Calculated properties

[DFT (r2SCAN)] ordered In0.5GaAl0.5AsN in Cm, No. 8: V/N = 17.5 Å³/atom
[DFT (r2SCAN)] AlYN2 in P4/mmm, No. 123: V/N = 12.1 Å³/atom
[revPBE] ordered Al0.75Ga0.25N in Pm, No. 6: V/N = 11.2 Å³/atom
[r2SCAN+D4] B2 potassium bromide: V/N = 30.9 Å³/atom [lab value: KBr (Fm-3m): volume = 35.94 Å³/atom (diffraction)]
[PET-OMAD-S (machine-learned potential)] Tl2Ba in P63/mmc, No. 194: V/N = 33.3 Å³/atom
[DFT (PBE)] TaWMoP3 in Pm: V/N = 15.0 Å³/atom
[DFT (PBEsol)] In2SbBi in P21/m, No. 11: V/N = 28.2 Å³/atom
[rigid-ion Morse (force field)] ordered Ba0.5Sr0.5ZrO3 in Imm2, No. 44: V/N = 14.5 Å³/atom